Calculated properties

| Crystal | Space group | Case | Theory | Remark | Computed smallest direct gap [eV] | observed |
|---|---|---|---|---|---|---|
| P2Te3 | Pnma | - | HSE06 | - | 0.944 | - |
| rocksalt scandium mononitride(001) slab | - | slab thickness = 6.8 Å | PBE | - | 0.167 | bulk ScN (rock-salt, Fm-3m): smallest direct gap = 2.1 eV |
| rhombohedral ordered GaP0.4As0.6 | No. 160 | - | PBE | - | 0.589 | GaP0.4As0.6 (alloy, F-43m): band gap = 1.91 eV (300 K) |
| rocksalt silver(I) bromide | No. 225 | - | HSE06@PBE | - | 3.506 | AgBr (phase not stated): smallest direct gap = 4.44 eV (4.2 K, exciton peak plus binding energy, optical absorption) |
| monoclinic GeSiN2O(001) slab | No. 4 | slab thickness = 19.3 Å | revPBE | - | 3.109 | - |
| orthorhombic SiP2 (silicon diphosphide) | No. 55 | free-standing 2D crystal, 1-layer slab | rev-vdW-DF2 | - | 1.372 | bulk SiP2 (Pbam): optical gap = 1.89 eV (300 K, optical absorption) |
| rhombohedral ordered Cd0.5Zn0.5Se(11-20) slab | No. 160 | slab thickness = 6.2 Å | AM05 | - | 1.959 | bulk Cd0.5Zn0.5Se (alloy, F-43m): band gap = 2.1 eV (experimental value quoted from Adachi's 2009 compilation) |
| orthorhombic sodium fluoborate | - | - | GLLB-SC | - | 14.84 | - |
| zinc-blende InP | F-43m | (110) surface, 8.3 Å film | HSEsol | - | 1.994 | bulk InP (F-43m): band gap = 1.41 eV |
| Sc2S3 | C2/m | (010) surface, 10.9 Å film | PBEsol | - | 1.427 | bulk Sc2S3 (Fddd): band gap = 2.8 eV |
| monoclinic ordered PtS0.5Se1.5 | No. 10 | free-standing 2D crystal, 1-layer slab | PBEsol | - | 0.758 | - |
| SnSi2CGe2 | P3m1 | (11-20) surface, 7.6 Å film | HSEsol | - | 0.490 | - |
| α-NaFeO2-type potassium bismuth sulfide(11-20) slab | - | slab thickness = 6.1 Å | LDA | - | 0.775 | bulk KBiS2 (alloy, Fm-3m): band gap = 1.23 eV (diffuse reflectance) |
| tetragonal germanium oxide(101) slab | - | slab thickness = 7.3 Å | r2SCAN | - | 2.566 | bulk GeO2 (rutile, P42/mnm): band gap = 4.68 eV |
| rhombohedral ordered Mg0.5Zn0.5O(11-20) slab | No. 160 | slab thickness = 8.2 Å | HSE06@PBE | - | 3.690 | Mg0.5Zn0.5O (alloy, P63mc): band gap = 4.5 eV (film) |
| α-zinc dichloride(110) slab | - | slab thickness = 9.7 Å | HSE06@PBE | - | 5.286 | - |
| InAlGa2P4 | Cm | (010) surface, 5.9 Å film | PBEsol | - | 1.140 | - |
| ZnSe (zinc(II) selenide) | - | (110) face, slab thickness = 11.9 Å | PBEsol | - | 1.708 | bulk ZnSe (F-43m): band gap = 2.8 eV (bulk) |
| thenardite (anhydrous sodium sulfate) | - | (001) face, slab thickness = 9.4 Å | HSE06@PBE | - | 6.410 | - |
| trigonal InGa3As2Sb2(11-20) slab | No. 156 | slab thickness = 10.7 Å | HSE06 | - | 1.182 | - |
| cubic CsRbGeF6(110) slab | No. 216 | slab thickness = 12.7 Å | PBE | - | 5.817 | - |
| wurtzite ZnS | P63mc | - | HSE06@PBE | - | 3.196 | band gap = 3.91 eV (2H, 2 K, gap at Gamma) |
| orthorhombic MgZn2O3(010) slab | No. 44 | slab thickness = 14.7 Å | HSE06@PBE | - | 3.257 | MgZn2O3 (alloy, P63mc): band gap = 3.99 eV (film, optical transmission) |
| β-NaFeO2-type LISe(010) slab | - | slab thickness = 12.8 Å | PBE0@PBE | - | 3.332 | bulk LiInSe2 (orthorhombic, Pna21): band gap = 2.86 eV (direct) |
| marcasite-type FeSe2 | Pnnm | - | HSEsol | doubtful | 2.183 | - |
| orthorhombic Na2S (disodium sulfide) | No. 62 | (001) face, slab thickness = 4.2 Å | PBE+D4 | - | 1.585 | - |
| monoclinic Li2TaNbN4(010) slab | No. 12 | slab thickness = 6.1 Å | LDA | - | 1.482 | - |
| tetragonal hafnium dioxide(100) slab | - | slab thickness = 9.0 Å | PBE+rVV10L | - | 3.147 | bulk HfO2 (phase not stated): smallest direct gap = 5.9 eV |
| ordered In0.5Al0.5N | - | thin (11-20)-oriented layer, around 8 Å in thickness, indices relative to the ordered structure's axes, outermost In exchanged for Sc | HSE06 | - | 2.713 | - |
| monoclinic YNbO4 (yttrium niobate) | No. 13 | (001) face, slab thickness = 5.3 Å | PBE0@PBE | - | 6.715 | bulk YNbO4 (C2/c): band gap = 4.4 eV (transmittance) |
| wulfenite (lead(II) molybdate) | No. 88 | - | PBE | - | 2.719 | - |
| rhombohedral BiSbSe3 | No. 160 | free-standing 2D crystal, 2-layer slab | HSE06 | - | 0.744 | - |